Simulation summary

AM05 gives CaCuAlSb2 in P3m1 a DOS within ~0.2 eV of E_F of 0.107 states/eV per atom.
DFT-PBE predicts that an ultrathin sheet of TaZrMoS₆ has a net spin moment of 0.18 Bohr magnetons per atom.
WC predicts that beryllium in P6₃/mmc, no. 194 has a V/N of 7.9 Å³/atom. When it is measured, the volume is 8.11 Å³/atom (diffraction).
DFT-PBEsol predicts that an ultrathin sheet of gallium(II) sulfide (-3% biaxial strain in its plane) has a valence band maximum below the vacuum level of 6.43 eV.
DFT-PBEsol predicts that Al₆GaP₇ in Cm, no. 8 (-2% biaxial strain in the (010) plane) has an electron band mass of 0.32 m₀.
PET-OMAD-S+D3(BJ) (machine-learned potential) gives SnSi₇C₈ in R3m, no. 160 (-0.5% uniaxial strain along [0001]) a V/N of 10.8 Å³/atom.
hybrid DFT (HSE06) gives magnesium metagermanate in R32, no. 155 (+1.2% biaxial strain in the (0001) plane) a calculated smallest valence-to-conduction band gap at the same k-point of 4.734 eV. When unstrained MgGeO3 (Pbca) is measured, the optical gap is 5.68 eV (polycrystal, 295 K, diffuse reflectance).
TPSS gives Zr₃CN₂ in P3̄m1, no. 164 a DOS within ~0.4 eV of E_F of 0.294 states/eV per atom.